{"compound": "SrLa2Te2F4", "space_group": "I4/mmm", "method": "hybrid DFT (HSE06)", "calculated smallest direct gap [eV]": 1.254}
{"compound": "Sn3SiS4Se4", "space_group": "P2/m", "method": "GW (G₀W₀@r2SCAN)", "calculated smallest direct gap [eV]": 1.866}
{"compound": "Mn4CuTe8", "space_group": "F-43m", "method": "HSE03", "largest spin moment on one atom [μB]": 4.072}
{"compound": "cadmium monosulfide", "space_group": "R-3m", "lab value": "CdS (F-43m): volume 24.81 Å³/atom (diffraction)", "method": "rev-vdW-DF2", "volume [Å³ per atom]": 24.8}
{"compound": "HfW2CrN2", "space_group": "P4mm", "method": "DFT (PBEsol)", "volume [Å³ per atom]": 11.6}
{"compound": "CoAgPtNiAl4", "space_group": "Pmmm", "method": "DFT (r2SCAN)", "calculated band gap [eV]": 0.00}
{"compound": "Sc2Au2Cd3", "space_group": "C2/m", "method": "DFT-LDA", "remark": "doubtful: it includes the strain energy of another functional's geometry", "formation energy [eV per atom]": -0.49}
{"compound": "W3NiB3", "space_group": "Cmcm", "method": "DFT (PBE)", "lattice constant a [Å]": 3.207, "lattice constant b [Å]": 8.451, "lattice constant c [Å]": 10.79}
{"compound": "Sr2FeCuO4", "space_group": "C2/m", "method": "hybrid DFT (HSE06)", "shortest distance from O to its first shell of neighbours [Å]": 1.783, "longest distance from O to its first shell of neighbours [Å]": 1.872}
{"compound": "FeMg6Ge2", "space_group": "P-62m", "system": "-1.5% (11-20) biaxial strain", "method": "DFT (r2SCAN)", "volume [Å³ per atom]": 18.3}
{"compound": "Ag2In2S3Te", "space_group": "C2", "method": "AM05", "formation energy [eV per atom]": -0.36}
{"compound": "Pt7Cu", "space_group": "Fm-3m", "method": "DFT (PBEsol)", "density of states within about 0.2 eV of the Fermi level [states/eV per atom]": 1.180}